Calculated properties

* rhombohedral Al₇P₅As₂ in R3m, Ge atom occupying an As lattice site (Ge_As) (site 1 of 2), site fraction 1/8: r²SCAN unit-cell parameter a 3.909 Å, cell length c 67.39 Å, ⟨d⟩ from the doped site to its 4 NNs 2.450 Å, volumetric strain based on volume per atom 0.152 %
* α-lithium oxide, Ag atom occupying a Li lattice site (Ag_Li), site fraction 1/32: GGA-PBEsol unit-cell parameter a 4.643 Å, ⟨d⟩ from the doped site to its 4 NNs 2.236 Å, volumetric strain based on volume per atom 3.797 %
* tetragonal Mn₂Al in I4/mmm: r²SCAN unit-cell parameter a 2.774 Å, cell length c 8.801 Å
* HfAuN, (010) slab, roughly 10 angstroms thick, using the ordered phase's crystallographic axes: GGA-PBEsol unit-cell parameter a 3.681 Å, unit cell dimension b 6.332 Å, mean NN distance 2.293 Å, vertical distance between the top and bottom atoms 8.131 Å
* trigonal TaW₃S₅Se₃ in P3m1, Sb atom occupying a W lattice site (Sb_W) (site 1 of 3), site fraction 1/9: r2SCAN+D3(BJ) unit-cell parameter a 3.312 Å, cell length c 25.02 Å, ⟨d⟩ from the doped site to its 6 NNs 2.619 Å, volumetric strain based on volume per atom 2.834 %
* HfNiSi2 in P4/nmm, Fe substituting for Ni, 1 in 8: r²SCAN unit-cell parameter a 3.664 Å, cell length c 8.778 Å, ⟨d⟩ from the doped site to its 12 NNs 2.597 Å, volumetric strain based on volume per atom -0.210 %
* LaPtSn2 in P21/m: r²SCAN unit-cell parameter a 4.695 Å, unit cell dimension b 9.526 Å, cell length c 9.193 Å
* monoclinic As2Se3 in P21/c, S substituting for Se (site 1 of 3), 1 in 24: r2SCAN+D3(BJ) unit-cell parameter a 4.343 Å, unit cell dimension b 9.971 Å, cell length c 12.77 Å, ⟨d⟩ from the doped site to its 2 NNs 2.264 Å, volumetric strain based on volume per atom -0.465 %
* monoclinic Mn₂Ta₂O₇ in C2/m, P atom occupying a Ta lattice site (P_Ta), site fraction 1/6: r²SCAN (remark: not the ground state) unit-cell parameter a 6.553 Å, unit cell dimension b 8.902 Å, cell length c 5.291 Å, ⟨d⟩ from the doped site to its 4 NNs 1.549 Å, volumetric strain based on volume per atom -2.798 %
* rutile TiO2 in P42/mnm, Br substituting for O, 12.5% Br: r²SCAN unit-cell parameter a 4.933 Å, cell length c 2.966 Å, ⟨d⟩ from the doped site to its 3 NNs 2.504 Å, volumetric strain based on volume per atom 14.24 %
* hexagonal Hf₂Zr₃Sb₃ in P6₃/mcm, Ta atom occupying a Hf lattice site (Ta_Hf), site fraction 1/8: r²SCAN unit-cell parameter a 8.437 Å, cell length c 5.726 Å, ⟨d⟩ from the doped site to its 8 NNs 2.929 Å, volumetric strain based on volume per atom -0.614 %
* Ta2W5MoN8 in P1: r²SCAN unit-cell parameter a 2.877 Å, unit cell dimension b 6.425 Å, cell length c 9.567 Å
* triclinic Gd₂Ge₂O₇ (gadolinium pyrogermanate) in P1, Ga atom occupying a Ge lattice site (Ga_Ge) (site 4 of 4), site fraction 1/8: GGA-PBEsol unit-cell parameter a 6.754 Å, unit cell dimension b 6.780 Å, cell length c 6.875 Å, ⟨d⟩ from the doped site to its 4 NNs 1.854 Å, volumetric strain based on volume per atom 0.214 %
* tetragonal La₂RuNi₃Si₄ in P4̄m2, Pd atom occupying a Ru lattice site (Pd_Ru), site fraction 1/4: r²SCAN unit-cell parameter a 4.080 Å, cell length c 9.874 Å, ⟨d⟩ from the doped site to its 4 NNs 2.454 Å, volumetric strain based on volume per atom 0.351 %
* tetragonal AgIn₂PSe₂ in I4̄m2, Bi atom occupying a Se lattice site (Bi_Se), site fraction 1/10: HSE unit-cell parameter a 4.213 Å, cell length c 18.79 Å, ⟨d⟩ from the doped site to its 4 NNs 2.874 Å, volumetric strain based on volume per atom 1.469 %
* kesterite copper zinc germanium sulfide, Pb atom occupying a Cu lattice site (Pb_Cu) (site 1 of 2), site fraction 1/8: r²SCAN unit-cell parameter a 5.413 Å, cell length c 10.71 Å, ⟨d⟩ from the doped site to its 4 NNs 2.738 Å, volumetric strain based on volume per atom 5.883 %
* SeO3 in P6322: r²SCAN unit-cell parameter a 4.510 Å, cell length c 4.166 Å, mass density 5.745 g/cm3, mean NN distance 1.833 Å, mean Se–neighbor distance (6 nearest neighbors) 1.833 Å [measured: SeO3 (tetragonal, P-421c): density 3.44 g/cm³ (298 K)]
* trigonal HfNb₂VN₄ in P3m1: r²SCAN unit-cell parameter a 2.964 Å, cell length c 10.91 Å, mass density 9.428 g/cm3, mean NN distance 2.168 Å, min. internuclear distance 2.105 Å
* RhPdO2 in R-3m: r²SCAN unit-cell parameter a 3.036 Å, cell length c 18.09 Å, mass density 8.325 g/cm3, mean NN distance 2.005 Å, min. internuclear distance 1.998 Å [measured: a = 3.024, c = 18.096 Å (295 K, powder X-ray diffraction)]
* trigonal TaW₃Se₆Te₂ in P3m1, As atom occupying a Te lattice site (As_Te) (next to 3 Ta), site fraction 1/6: r2SCAN+D3(BJ) unit-cell parameter a 3.375 Å, cell length c 26.61 Å, ⟨d⟩ from the doped site to its 3 NNs 2.590 Å, volumetric strain based on volume per atom -0.872 %
* TlCdInBr6 in P312: HSE unit-cell parameter a 7.103 Å, cell length c 7.407 Å, mass density 4.674 g/cm3, mean NN distance 2.783 Å, min. internuclear distance 2.697 Å
* trigonal TiMoSe₂Te₂ in P3m1: r2SCAN+rVV10 unit-cell parameter a 3.518 Å, cell length c 13.47 Å
* cubic SnS₂ (tin disulfide) in Fd3̄m, Ge atom occupying a Sn lattice site (Ge_Sn), site fraction 1/16: HSE unit-cell parameter a 10.39 Å, ⟨d⟩ from the doped site to its 6 NNs 2.430 Å, volumetric strain based on volume per atom -1.091 %
* In3Ga5Se4S4 in P1: r2SCAN+D3(BJ) unit-cell parameter a 3.771 Å, unit cell dimension b 6.555 Å, cell length c 16.53 Å
* ZrNiGe half-Heusler: HSE unit-cell parameter a 5.843 Å, mass density 7.412 g/cm3, mean NN distance 2.530 Å, mean Zr–neighbor distance (4 nearest neighbors) 2.530 Å
* orthorhombic Mg₂AgF₅ in Cmcm, Br atom occupying a F lattice site (Br_F) (site 3 of 3), site fraction 1/30: HSE unit-cell parameter a 3.895 Å, unit cell dimension b 10.41 Å, cell length c 10.35 Å, ⟨d⟩ from the doped site to its 2 NNs 2.517 Å, volumetric strain based on volume per atom 3.261 %
* monoclinic WOBr₂I₂ in C2/m: r2SCAN+rVV10 unit-cell parameter a 13.22 Å, unit cell dimension b 3.773 Å, cell length c 9.173 Å
* trigonal ordered Sn₀.₃₁₂₅Ge₀.₄₃₇₅Si₀.₂₅ in P3m1: r²SCAN unit-cell parameter a 4.160 Å, cell length c 27.44 Å
* monoclinic Sc₆Te₃SeS₂ in C2/m: r²SCAN unit-cell parameter a 6.787 Å, unit cell dimension b 11.77 Å, cell length c 6.930 Å, mass density 5.051 g/cm3, mean NN distance 2.671 Å, cell angle beta (conventional cell) 109.0 °
* tetragonal TaVPd₆ in P4/mmm, Mo atom occupying a vanadium lattice site (Mo_V), site fraction 1/4: GGA-PBEsol unit-cell parameter a 5.508 Å, cell length c 3.880 Å, ⟨d⟩ from the doped site to its 12 NNs 2.758 Å, volumetric strain based on volume per atom 0.504 %
* orthorhombic CaMg₂Rh in Cmcm: r²SCAN unit-cell parameter a 4.215 Å, unit cell dimension b 10.48 Å, cell length c 8.045 Å
* rhombohedral BaSrZnAl in R3m, K atom occupying a Sr lattice site (K_Sr), site fraction 1/7: r²SCAN unit-cell parameter a 4.550 Å, cell length c 26.16 Å, ⟨d⟩ from the doped site to its 6 NNs 3.586 Å, volumetric strain based on volume per atom 1.198 %